| Formula | Symmetry | Theory | Atomic volume [Å^3/atom] | measured |
|---|---|---|---|---|
| Sr₃LaAl₈ | Pmm2 | r²SCAN | 24.9 | - |
| Hf₂₁TlGe₂C₁₄Sb₁₂ | R-3 | r²SCAN | 20.5 | - |
| SrPb2NdGaTi3O12 | P1 | r²SCAN | 12.0 | - |
| lanthanum dialuminide (LaAl₂) | P6₃/mmc | r²SCAN | 22.5 | - |
| Li₄PtAg₃AuSn₃ | P3m1 | r²SCAN | 17.2 | - |
| KInP2 | P212121 | HSE06 | 28.5 | - |
| Sc₃C₂ | P3m1 | r²SCAN | 16.1 | - |
| Ti₃SnO | Pm-3m | r2SCAN+rVV10 | 14.7 | - |
| BaMn3Co8Ge3As2 | P4/nmm | r²SCAN | 14.4 | - |
| HfZr2C3 | P-3m1 | r²SCAN | 12.9 | - |
| KNa2Ba2H5Br2 | I4/mmm | r²SCAN | 21.9 | - |
| Zn₃BeTe₄ | P3m1 | r2SCAN+rVV10 | 26.7 | - |
| Ni5Pd2 | Ibam | r²SCAN | 12.2 | - |
| silicon monosulfide (SiS) | Cmcm | vdW-DF-cx | 22.1 | - |
| Li₂AlBS₄ | I-4 | HSE06 | 17.3 | - |
| Fe₅Al₃ | Im-3m | r²SCAN | 12.4 | - |
| Ba₄Sc₇HfZr₄SbS₂₃ | P1 | r2SCAN+rVV10 | 26.7 | - |
| bismuth antimonate (BiSbO₄) | Pnna | HSE06 | 13.4 | BiSbO4 (C2/c): volume = 12.86 Å³/atom (293 K, diffraction) |
| CoPt₂ | P6₃mc | r²SCAN | 14.2 | - |
| NiPd₃AlSi₃ | R3 | r²SCAN | 13.4 | - |
| Er₂Pt₂O₇ | Fd-3m | r²SCAN | 11.8 | - |
| iron germanide (FeGe) | Immm | r²SCAN | 14.5 | FeGe (P213): volume = 12.89 Å³/atom (diffraction) |
| La3ScS | P4/nmm | r2SCAN+rVV10 | 30.6 | - |
| Sr₂Ce₄HfN₈ | I4/mmm | r²SCAN | 16.6 | - |
| La₃SnO₂ | I4/mmm | r2SCAN+rVV10 | 23.5 | - |
| LiBiZn7Sn3O16 | P2 | r²SCAN | 11.6 | - |
| Pb₂₆CrSe₂₇ | I4/mmm | r²SCAN | 29.1 | - |
| Ca₅Ga₁₂(OH)₈S₁₂Cl₂ | P-3m1 | HSE06+D3 | 17.1 | - |
| TaMoTe₂S₂ | P-3m1 | optB86b-vdW | 22.1 | - |
| CrVO₂F₆ | Cm | r2SCAN+rVV10 | 13.4 | - |
| Ir₃Pt₁₉Cu₂Si₁₂ | P-42m | r²SCAN | 15.1 | - |
| CsK3LaBi3S8 | R32 | r²SCAN | 29.3 | - |